Simulation summary

Crystal; Symmetry; Case; Method; Result; expt.
Sn₂Si₃; R3m; -; rev-vdW-DF2; atomic volume 26 Å3/atom; -
HgMg₃Se₄; P4̄3m; -; DD-r2SCANH+SOC; theoretical band gap Eg 2.7 eV; -
D022 VPt₃; -; +0.75% uniaxial strain parallel to [110]; HSE; total magnetic moment per atom 0.3 Bohr magnetons per atom; unstrained VPt3 (I4/mmm): saturation moment per atom 0.025 μB (4.2 K, high-field magnetization to 150 kOe)
CaFe₃ZnAl; P2/m; -; GGA-PBEsol; bulk modulus 98 GPa; -